When Pb_Sb in RhSbSe (space group P213, #198) (site fraction 1/16) is calculated with HSE06, the calculated widest gap near the Fermi level is 0.992 eV and the calculated gap between filled and empty levels is 0.000 eV.

Experimentally, undoped InSe (γ, R3m) has a band gap of 1.26 eV (single crystal, 300 K, direct). We ran HSE06+D3(BJ) on Ta_Se (site 2 of 2) in 3R-indium monoselenide (site fraction 1/14) and found that its calculated widest gap near the Fermi level is 0.670 eV, its calculated gap between filled and empty levels is 0.314 eV, its net spin moment of the cell is 1 μB and its largest spin moment on one atom is 0.633 μB.

When undoped Pb3Mg3P2TeO14 (trigonal, P321) is measured, the band gap is 4.96 eV. When As_P in Pb3Mg3P2TeO14 (space group P321, #150) (site fraction 1/4) is calculated with HSE06, the calculated widest gap near the Fermi level is 4.727 eV and the calculated gap between filled and empty levels is 4.727 eV.

When KB2SbO6 (space group R-3, #148) is calculated with BEEF-vdW, the calculated widest gap near the Fermi level is 3.721 eV and the calculated gap between filled and empty levels is 3.721 eV.

When AlGa5N6 (space group Pm, #6) is calculated with SOGGA, the calculated widest gap near the Fermi level is 2.044 eV and the calculated gap between filled and empty levels is 2.044 eV.

We ran HSE06 on Bi substituting for Se (site 1 of 3) in Cd3HgSe4 (space group Pmn21) (1 in 16) and found that its calculated widest gap near the Fermi level is 0.441 eV and its calculated gap between filled and empty levels is 0.000 eV.

We ran LDA on a neutral H interstitial in Cd8S7Se (space group R3m) (48-atom cell) and found that its calculated widest gap near the Fermi level is 0.753 eV and its calculated gap between filled and empty levels is 0.000 eV.

When Ti_Sc (4-fold site) in Sc4MgCaO8 (space group R3m, #160) (site fraction 1/16) is calculated with HSE06, the calculated widest gap near the Fermi level is 3.611 eV, the calculated gap between filled and empty levels is 1.749 eV, the net spin moment of the cell is 1 μB and the largest spin moment on one atom is 0.870 μB.

We ran HSE06 on AgLaBaS3 (space group P21/m, #11) and found that its calculated widest gap near the Fermi level is 2.377 eV and its calculated gap between filled and empty levels is 2.377 eV.

When SnSrLi2Se4 (space group I-42m, #121) is calculated with DD-RSH-CAM, the calculated widest gap near the Fermi level is 3.234 eV and the calculated gap between filled and empty levels is 3.234 eV.

Measurements on undoped V2O5 (Pmmn) find a band gap of 2.17 eV. We ran MS-B86bl on Cl_O (3-fold site) in V2O5 (vanadium pentoxide) (space group C2/m, #12) (site fraction 1/20) and found that its calculated widest gap near the Fermi level is 1.674 eV and its calculated gap between filled and empty levels is 0.361 eV.

We ran B1WC on In2Ga2PAs3 (space group Cmm2) and found that its calculated widest gap near the Fermi level is 0.821 eV and its calculated gap between filled and empty levels is 0.821 eV.

When Cl_O in TlSbO3 (space group R-3, #148) (site fraction 1/18) is calculated with HSE06 (remark: doubtful: it relaxed to a cell whose proportions differ from the given one's by over 8%), the calculated widest gap near the Fermi level is 1.848 eV, the calculated gap between filled and empty levels is 1.398 eV, the net spin moment of the cell is 1 μB and the largest spin moment on one atom is 0.163 μB.

As measured, GeS0.25Se0.75 (alloy, Pnma) has a band gap of 1.27 eV (nanostructure, diffuse reflectance). When Ge4SSe3 (space group P21, #4) is calculated with r²SCAN+rVV10, the calculated widest gap near the Fermi level is 1.118 eV and the calculated gap between filled and empty levels is 1.118 eV.

When Pb_Al in Al2GaP2As (space group I-4m2, #119) (10% Pb-doped) is calculated with DD-PBE0, the calculated widest gap near the Fermi level is 1.165 eV, the calculated gap between filled and empty levels is 0.533 eV, the net spin moment of the cell is 1 μB and the largest spin moment on one atom is 0.109 μB.

When Sn_In in InBa3Se4Cl (space group I4/mcm, #140) (site fraction 1/4) is calculated with HSE06, the calculated widest gap near the Fermi level is 1.790 eV, the calculated gap between filled and empty levels is 0.550 eV, the net spin moment of the cell is 1 μB and the largest spin moment on one atom is 0.190 μB.

When an atomically thin sheet of Zr2HfS6 is calculated with PBEsol, the calculated widest gap near the Fermi level is 1.053 eV and the calculated gap between filled and empty levels is 1.053 eV.

Measurements on Cu2ZnSiSe4 (Pmn21) find a band gap of 2.2 eV (orthorhombic, wurtzite-derived). When Cu2ZnSiSe4 (copper zinc silicon selenide) (space group Pmn21, #31) is calculated with vdW-DF2, the calculated widest gap near the Fermi level is 0.606 eV and the calculated gap between filled and empty levels is 0.606 eV.

When a sheet of TaGaOCl4 is calculated with HSE06, the calculated widest gap near the Fermi level is 2.947 eV and the calculated gap between filled and empty levels is 2.947 eV.

We ran PBEsol on Bi4Ni4Zr2Hf (space group Fmm2, #42) and found that its calculated widest gap near the Fermi level is 0.327 eV and its calculated gap between filled and empty levels is 0.327 eV.

When V_Te (q = 0) (site 3 of 3) in Zn2MgTe3 (space group Cmc21, #36) (24 atoms/cell) is calculated with HSE06, the calculated widest gap near the Fermi level is 1.773 eV and the calculated gap between filled and empty levels is 1.773 eV.

We ran HSE06 on Zn4Cd3MgO8 (space group Pm, #6) and found that its calculated widest gap near the Fermi level is 1.935 eV and its calculated gap between filled and empty levels is 1.935 eV.

When ZnMg3O4 (space group Imm2, #44) is calculated with HSE06, the calculated widest gap near the Fermi level is 3.909 eV and the calculated gap between filled and empty levels is 3.909 eV.

When In4ScN5 (space group Cm, #8) is calculated with r²SCAN, the calculated widest gap near the Fermi level is 0.808 eV and the calculated gap between filled and empty levels is 0.808 eV.